PBEsol gives B3GaP4 (No. 156) a formation energy of -0.23 eV per atom.
LDA gives the vanadium germanide V5Ge (No. 65) a volume of 12.7 Å³ per atom.
HSE06 predicts that Zn3HgSeTe3 (No. 38) has a volume of 29.0 Å³ per atom.
r2SCAN gives the Nb-Pt compound Nb2Pt (No. 140) a formation energy of -0.45 eV per atom.
WC gives the yttrium aluminum oxide Y3AlO (No. 221) a volume of 20.6 Å³ per atom.
r2SCAN predicts that Na2BeSiSe4 (No. 82) has a volume of 23.5 Å³ per atom.
HSE06 predicts that alpha-Ga2O3 (remark: doubtful: it includes the strain energy of another functional's geometry) has a formation energy of -1.93 eV per atom. Experimentally, Ga2O3 (C2/m) has a formation enthalpy of -1089 kJ/mol, or -2.258 eV/atom (298 K, Kubaschewski thermochemical tables).
mBEEF predicts that the titanium vanadium tantalum carbide TiVTaC3 (No. 44) (remark: doubtful: it includes the strain energy of another functional's geometry) has a formation energy of -0.68 eV per atom.
WC predicts that Al4InAs3Sb2 (No. 44) (remark: doubtful: it includes the strain energy of another functional's geometry) has a formation energy of -0.27 eV per atom.
PBEsol predicts that Ge3N4 (P31c) (+2.4% uniaxial strain along [11-20]) (remark: without LO-TO splitting) has a highest zone-center phonon frequency of 870 cm⁻¹. In experiments on unstrained Ge3N4 (Fd-3m), the highest zone-centre phonon is 854 cm⁻¹ (polycrystal, Raman).
RS-DDH+SOC gives the barium strontium lead selenide Ba2SrPbSe4 (No. 10) a calculated band gap of 2.75 eV.
sX-LDA gives Cu3Au-type InPt3 a calculated band gap of 0.00 eV. In the lab, it shows a band gap of 0 eV (Cu3Au type, a metal, no gap).
vdW-DF2 gives AuPS2 (No. 6) a shear modulus (Hill average) of 11.30 GPa, a Young's modulus (Hill average) of 29.27 GPa and a Poisson's ratio (Hill average) of 0.295.
HSE06 gives KCsGe2F6 (No. 6) a calculated band gap of 4.67 eV.
DSH predicts that 2H-SiC (P63mc) has a calculated band gap of 3.43 eV. Measurements on SiC (P63mc) find a band gap of 3.3 eV (2H, indirect).
PBEsol predicts that SnCdPAs (No. 24) has a volume of 26.5 Å³ per atom.
vdW-DF2 gives the barium tantalum oxide Ba2Ta2O7 (No. 74) (+2.4% shear strain between [001] and [010]) an energy relative to the unstrained cell of 2.501 meV/atom and a shear stress of 2.110 GPa.
MACE-MPA-0 (machine-learned potential) gives HfNbSi2CGe3 (Cm) (remark: without LO-TO splitting) a highest zone-center phonon frequency of 526 cm⁻¹.
MACE-MPA-0 (machine-learned potential) predicts that the scandium platinum phosphide ScPtP (No. 216) has a volume of 17.8 Å³ per atom.
PBEsol gives the Ba-Cu-Zn-Ga compound BaCuZn2Ga (No. 44) (on the lattice of BaAgZn2Ga) a density of states within about 0.2 eV of the Fermi level of 0.516 states/eV per atom, a Drude plasma energy (mean over directions) of 4.152 eV and a resistivity times mean free path, ρλ (mean over directions) of 18.51 10⁻¹⁶ Ω m².
HISS+SOC gives In4As2NP (No. 8) (+2% uniaxial strain along [001]) an energy relative to the unstrained cell of 2.932 meV/atom and a uniaxial stress, positive in tension of 1.949 GPa.
PBEsol predicts that CaRh2TlSi (I4mm) (at 5 GPa) has a density of states within about 0.2 eV of the Fermi level of 0.391 states/eV per atom.
r2SCAN gives the Nb-Rh compound NbRh2 (No. 227) a volume of 15.4 Å³ per atom.
PBEsol gives cubic InN (+2.4% biaxial strain in the (001) plane, other dimensions held) an energy relative to the unstrained cell of 14.63 meV/atom and a mean in-plane stress, positive in tension of 6.202 GPa.
PBEsol gives the Pd-In compound Pd3In (No. 25) (on the lattice of Pd3Ag) an electron-phonon coupling constant λ of 0.162 and an electrons' mean free path at 300 K of 15.15 nm.
MACE-MPA-0 (machine-learned potential) gives the Zr-Rh-Cu-Al compound Zr3RhCu2Al3 (No. 189) a shear modulus (Hill average) of 53.05 GPa, a Young's modulus (Hill average) of 137.6 GPa, an elastic constant C11 of 172.1 GPa, an elastic constant C12 of 69.52 GPa, an elastic constant C13 of 94.04 GPa and an elastic constant C33 of 158.2 GPa.
Stillinger-Weber (force field) gives Zn5S2Se3 (No. 119) a volume of 21.7 Å³ per atom.
r2SCAN gives the La-Co-Rh-Ni compound La2CoRh2Ni (No. 12) a shortest distance from Co to its first shell of neighbours of 2.569 Å and a longest distance from Co to its first shell of neighbours of 2.640 Å.
HSE06 gives the La-Pd-Ag-Ga compound LaPdAgGa2 (No. 119) (remark: doubtful: it relaxed to a cell whose proportions differ from the given one's by over 8%; without LO-TO splitting) a highest zone-center phonon frequency of 215 cm⁻¹.
LDA gives Cd3MgSeS3 (No. 38) a bulk modulus of 63 GPa.
Stillinger-Weber (force field) gives HgCd2S2Se (No. 44) a volume of 25.9 Å³ per atom.
PBEsol gives the ruthenium palladium platinum oxide Ru2PdPtO8 (No. 71) a density of states within about 0.4 eV of the Fermi level of 0.603 states/eV per atom and a highest zone-centre vibration of the computed cell of 720.6 cm⁻¹.